Computed values

According to DFT (LDA), titania (001) [No. 62] (4.5 Å thick) has a valence band maximum below the vacuum level of 6.6 eV. Measurements on TiO2 (P42/mnm) find an ionisation energy of 7.57 eV (single crystal, (001) face, UPS work function plus XPS valence-band edge). At the DFT (PBE) level, Hf3 N5 Zr2 (100) [No. 12] (14.0 Å thick) shows a density of states N(E) averaged over approximately E$_{F}$ ± 0.2 eV of 0.319 states/eV per atom. At the SevenNet-0 (machine-learned potential) level, Ga2 N5 Sc3 (100) [No. 12] (7.0 Å thick) shows a surface energy γ of 1.3 J/m^2. According to WC, La5 O14 Ta2 Y1 [No. 12] (remark: doubtful: it includes the strain energy of another functional's geometry) has an enthalpy of formation of -3.4 eV atom⁻¹. At the DFT (PBEsol) level, TiVO4 [I-4m2] shows a volume of 11 Å³ per atom. At the DFT (LDA) level, a nanosheet of Br6 Fe1 Ru1 [No. 146] (1L) shows a density of states N(E) averaged over approximately E$_{F}$ ± 0.2 eV of 1.246 states/eV per atom, a spin polarisation near the Fermi level of -12.92 % and a largest local spin magnetic moment μ$_{spin}$ of 3.461 μB. According to DFT (PBEsol), N2 Nb1 V1 (11-20) [No. 187] (4.3 Å thick) has a density of states N(E) averaged over approximately E$_{F}$ ± 0.2 eV of 0.861 states/eV per atom. According to PBE+D3, C1 Ge2 Si2 [No. 160] (remark: doubtful: it includes the strain energy of another functional's geometry) has an enthalpy of formation of 0.4 eV atom⁻¹. According to DFT (PBE), substitutional In on the Si site (site 5 of 5) in Ge1 Si5 W3 [No. 8] (site fraction 1/15) has an energy of substitution of 2.2 eV. At the hybrid DFT (HSE06) level, SnSi3Ge4 [P1] shows a theoretical largest gap near E$_{F}$ of 0.639 eV and a theoretical HOMO-LUMO energy gap ΔE$_{HL}$ of 0.639 eV. According to DFT (PBE), a (110) slab of cobalt (~8 Å thick, outermost Co replaced by Ir) has a work function Φ of 5.1 eV. According to HSE06@PBE, silicon dioxide (110) [No. 20] (13.2 Å thick) has a valence band maximum below the vacuum level of 7.7 eV. In the lab, SiO2 (amorphous) shows an ionisation energy of 9.4 eV.